Calculated properties

Within PBEsol, BaPtTlSn2 (Imm2) is found to have a DOS within ~0.2 eV of EF of 0.430 states/eV per atom, an isotropic shear modulus μ (Hill approximation) of 23.00 GPa, an aggregate Young's modulus Y (VRH) of 61.53 GPa, a ν_VRH of 0.338, a polycrystalline longitudinal sound velocity of 3.139 km/s and a transverse elastic wave velocity in the polycrystal of 1.554 km/s.
Si6CSn2Ge3 (C2) (-0.8% equibiaxial strain in (001)) was studied in r2SCAN (remark: doubtful: the gap is so narrow that the bands may be crossed or inverted), where its calculated Eg^dir equals 0.085 eV.
MoBr3 (R-3c) was studied in PBEsol+SOC (remark: not the ground state; doubtful: a missing or small moment may come from starting with too little spin, or none), where its net magnetic moment μ equals 0.1 Bohr magnetons per atom.
KAlGe (P-6m2) was studied in r2SCAN+rVV10 (remark: doubtful), where its conduction-band effective mass equals 0.32 m₀.
Within evGW0@r2SCAN, Sn3SeS5 (R3) is found to have a calculated Eg^dir of 2.550 eV.
ordered BiPTe2I0.5Br1.5 (Cm) was studied in r2SCAN+D3(BJ), where its hole effective mass (harmonic mean over directions) equals 1.054 m₀, its highest Γ-point phonon frequency of the simulation cell equals 300.3 cm^-1 and its mixing energy relative to BiPTe2I2 and BiPTe2Br2 in the Pm structure equals 2.579 meV/atom.
Within HISS, inverse Heusler Mn2RuSn (F-43m) is found to have a DOS within ~0.2 eV of EF of 0.299 states/eV per atom, a spin polarization around the Fermi energy of 40.69 % and a maximum local spin moment of 4.315 μ_B.
Within r2SCAN, MoIr2Cu (P4/mmm) is found to have a 300 K lattice-scattering resistivity in the basal plane of 13.55 micro-ohm cm, a phonon contribution to the c-axis resistivity at 300 K of 19.64 micro-ohm cm, an EPC constant λ of 0.689 and a mean free path of electrons at 300 K of 4.196 nm.
Within HSE06, V5Ga (Cmmm) (lattice fixed to that of V5Si) is found to have a calculated bandgap of 0.0 eV.
NbVO5 (Ama2) was studied in HSE06, where its isotropic shear modulus μ (Hill approximation) equals 10.16 GPa, its aggregate Young's modulus Y (VRH) equals 28.91 GPa, its highest Γ-point phonon frequency of the simulation cell equals 1080 cm^-1, its mixing energy relative to V2O5 and Nb2O5 in the Cc structure equals -30.69 meV/atom, its ν_VRH equals 0.422 and its polycrystalline longitudinal sound velocity equals 5.348 km/s.
LaScP (I4/mmm) was studied in PET-OMAD-S (machine-learned potential), where its formation energy from the elements equals -1.1 eV/atom.
YAlF6 (Fm-3m) was studied in PET-MAD-S 1.6 (machine-learned potential), where its polycrystalline longitudinal sound velocity equals 7.135 km/s, its transverse elastic wave velocity in the polycrystal equals 3.779 km/s and its Debye temperature derived from elastic moduli equals 501.2 K.
Cd3ZnS2Te2 (R3m) was studied in DD-RSH-CAM, where its calculated bandgap equals 1.2 eV.
Within r2SCAN+D3(BJ)-ATM, MgGa4P4S (R3m) is found to have a hole effective mass (harmonic mean over directions) of 0.293 m₀.
Within HSE06+D3, Hf2SnS4Se2 (P-3m1) (+1.8% shear strain between [0001] and [1-100]) is found to have a calculated Eg^dir of 1.749 eV, a strain energy Es of 0.123 meV/atom and a shear component of the stress tensor of 0.077 GPa.
Within r2SCAN+SOC, Zr2InAs (R3m) is found to have a cell volume per atom of 22 Å³/atom.
KCuH2 (C2/m) (+2% [001] uniaxial strain) was studied in r2SCAN, where its lowest q = 0 optical phonon frequency ν_opt (minus sign if imaginary) equals 63.23 cm^-1, its one-third of the trace of the high-frequency dielectric tensor equals 4.070 and its zero-frequency electronic refractive index (directional average) equals 2.017.
PtAu2Zn3 (P4/mmm) was studied in LDA (remark: doubtful: it includes the strain energy of another functional's geometry), where its formation energy from the elements equals -0.3 eV/atom.
Within HSE06, NaGeN (P6_3mc) is found to have a cell volume per atom of 14 Å³/atom.
Measurements on GaP (P63mc) find a band gap of 2.19 eV (nanostructure, film, 10 K, photoluminescence excitation). Within B3LYP, wurtzite GaP is found to have a calculated bandgap of 2.6 eV.
Mg2ScAl (P4/mmm) was studied in LDA, where its calculated bandgap equals 0.0 eV.
TeSe3O8 (Ama2) was studied in PBEsol+D3(BJ), where its conduction-band effective mass equals 0.68 m₀.
CdAg (P4/nmm) (lattice fixed to that of AuAg) was studied in r2SCAN, where its basal-plane resistivity scaling figure of merit (ρ0λ) equals 8.453 10⁻¹⁶ Ω m² and its bulk resistivity × MFP, c direction equals 9.341 10⁻¹⁶ Ω m².
Within AM05, RhNiCuSn (F-43m) (lattice fixed to that of RhNiCuGa) is found to have a mean Fermi speed of 4.997 10⁵ m/s.
AgInSe2 (R-3m) (+0.75% equibiaxial strain in (11-20)) was studied in r2SCAN, where its strain perpendicular to the (11-20) plane equals -0.607 %.
MgCd2F6 (P-31m) was studied in PET-MAD-S 1.6+D3(BJ) (machine-learned potential), where its isotropic shear modulus μ (Hill approximation) equals 31.82 GPa, its aggregate Young's modulus Y (VRH) equals 85.50 GPa, its C11 equals 149.8 GPa, its C12 equals 85.76 GPa, its C13 equals 76.23 GPa and its C33 equals 89.26 GPa.
CsCaSbBr6 (P312) was studied in PET-OMAD-S (machine-learned potential), where its formation energy from the elements equals -1.5 eV/atom.
Within PBEsol, BaSrMgWO6 (F-43m) (at 2.5 GPa) (remark: without LO-TO splitting) is found to have an ω_max(Γ) of 847 cm^-1.
Within HSE06, TaAu4 (I4/m) is found to have a DOS within ~0.4 eV of EF of 0.490 states/eV per atom.
BaCoIn3 (Pm-3m) was studied in PBEsol, where its isotropic shear modulus μ (Hill approximation) equals 35.32 GPa, its aggregate Young's modulus Y (VRH) equals 89.29 GPa, its C11 equals 150.2 GPa, its C12 equals 19.47 GPa, its C44 equals 22.78 GPa and its direction-averaged ωp equals 2.040 eV.
In the lab, Si0.5Ge0.5 (diamond-type random alloy, Fd-3m) shows a highest zone-centre phonon of 490 cm⁻¹ (film, 300 K, Raman scattering). ordered Si0.5Ge0.5 (Fmmm) (at 2 GPa) was studied in Tersoff (force field) (remark: doubtful: it relaxed to a cell whose proportions differ from the given one's by over 8%; without LO-TO splitting), where its ω_max(Γ) equals 546 cm^-1.
ordered In0.4Al0.6As0.6P0.4 (R3m) was studied in r2SCAN+D4, where its lowest q = 0 optical phonon frequency ν_opt (minus sign if imaginary) equals 43.05 cm^-1, its one-third of the trace of the high-frequency dielectric tensor equals 8.738 and its zero-frequency electronic refractive index (directional average) equals 2.956.